crystal; space group; system; theory; remark; result; expt.
ordered Mg0.5Cd0.5S; R-3m; -2.4% uniaxial strain along [11-20], other dimensions held; PBE+D4; doubtful; electron band mass 0.29 m_e; -
GeMoAs2F4; Amm2; -; PBE+D3(BJ); -; electron band mass 1.40 m_e; -
tellurium trioxide; R-3c; -; GGA-PBE; -; average volume per atom 12 Å³/atom; volume = 11.35 Å³/atom (diffraction)
Ag5NiSn2; Pmm2; +0.8% uniaxial strain along [001]; PW91; -; density of states within about 0.2 eV of the Fermi energy 0.330 states/eV per atom; -
Sc2InAl2N5; R-3m; -; GGA-PBEsol; -; theoretical band-gap energy 0.8 eV; -
CsCl-type cesium iodide; -; -2.4% biaxial strain in the (110) plane; HSE06@PBE; -; theoretical band-gap energy 4.6 eV; unstrained CsI (Pm-3m): band gap = 6.2 eV
D023 TiAl3; I4/mmm; -; PET-OMat-S (machine-learned potential); -; bulk modulus B 100 GPa; TiAl3 (tI8, I4/mmm): bulk modulus = 105.6 GPa (polycrystal, average of single-crystal constants)
Ru2FeNi; C2/m; +2.4% biaxial strain in the (001) plane; MACE-MPA-0 (machine-learned potential); -; "elastic strain energy 14.28 meV atom⁻¹; average of the two in-plane principal stresses (tension taken as positive) 7.237 GPa"; -
In2HfGeO7; Cm; -; PET-OMat-S (machine-learned potential); -; average volume per atom 15 Å³/atom; -
HfNbC2; P4/mmm; +3% biaxial strain in the (001) plane; LDA; -; "density of states within about 0.2 eV of the Fermi energy 0.307 states/eV per atom; Fermi velocity averaged over the Fermi surface 6.981 10⁵ m/s"; -
IrPt; Pm-3m; on the lattice of CoPt; LAK; -; theoretical band-gap energy 0.0 eV; -
In3AlP3Sb; Pmm2; on the lattice of In3AlAs3Sb; BLYP; -; theoretical band-gap energy 0.0 eV; -
Zr2Al3C4; P63/mmc; +3% shear strain between [0001] and [11-20]; WC; -; density of states within about 0.4 eV of the Fermi energy 0.113 states/eV per atom; -
blue gold (AuIn2); -; +0.5% biaxial strain in the (001) plane; LDA; -; "density of states within about 0.2 eV of the Fermi energy 0.345 states/eV per atom; Fermi velocity averaged over the Fermi surface 11.31 10⁵ m/s"; -
ZrTi2N3; I4/mmm; -1% biaxial strain in the (001) plane; GGA-PBE; -; "density of states within about 0.2 eV of the Fermi energy 0.385 states/eV per atom; elastic strain energy 4.153 meV atom⁻¹; average of the two in-plane principal stresses (tension taken as positive) -6.549 GPa"; -
GaScO3; Cm; -; LDA; -; electron band mass 0.41 m_e; -
NbNO; I41md; +1% uniaxial strain along [110]; GGA-PBE; -; theoretical lowest direct band-gap energy E_dir 1.491 eV; NbNO (P21/c): band gap = 2.1 eV (film)
TaRuCo2; P4/mmm; -; LDA; -; enthalpy of formation -0.3 eV per atom; -
Ti3CN2; Cmcm; -; LDA; doubtful: it includes the strain energy of another functional's geometry; energy difference ΔE with respect to the Cmmm ordered configuration -0.398 meV atom⁻¹; -
ordered Sn0.125Si0.875; P3m1; +3.6% uniaxial strain along [0001]; MACE-MPA-0 (machine-learned potential); -; average volume per atom 23 Å³/atom; -
BeHgS2; R3m; -; GGA-PBE; doubtful; εs 15; -
cadmium sulfide; P63mc; -; LDA; -; average volume per atom 24 Å³/atom; CdS (F-43m): volume = 24.81 Å³/atom (diffraction)
La2S3; Pnma; +1% biaxial strain in the (001) plane; PET-OMat-S (machine-learned potential); -; average volume per atom 25 Å³/atom; unstrained La2S3 (Pnma): volume = 25.78 Å³/atom (diffraction)
Zn2ScAl3O8; R-3m; -; MACE-MPA-0 (machine-learned potential); -; lowest ω_opt(Γ) (< 0 if imaginary) 160.5 cm-1; -
BaSrHfZrO6; F-43m; on the lattice of BaSrHfTiO6; r²SCAN; -; electron band mass 0.47 m_e; -
Fe2PtNi; P2/m; +1.5% biaxial strain in the (001) plane; GGA-PBE; -; average volume per atom 13 Å³/atom; -
TiCoCu2; Pmmm; +0.75% uniaxial strain along [100]; WC; -; magnetization M 0.1 μ_B/atom; -
NaLiTa2O4; P-3m1; -; WC; -; theoretical lowest direct band-gap energy E_dir 1.569 eV; -
antiperovskite Cr3PtN; -; +3.6% biaxial strain in the (111) plane; MACE-MPA-0 (machine-learned potential); -; average volume per atom 12 Å³/atom; -
La2RuTiO6; Fm-3m; -; SevenNet-l3i5 (machine-learned potential); -; lowest ω_opt(Γ) (< 0 if imaginary) -227.0 cm-1; -
SbGaSe2Te; Cm; +2% biaxial strain in the (100) plane, other dimensions held; PBE+D3(BJ); doubtful; density of states within about 0.2 eV of the Fermi energy 0.143 states/eV per atom; -
MgCd2ZnS4; Cm; on the lattice of MgCd2ZnSe4; vdW-DF-C09; -; electron band mass 0.14 m_e; -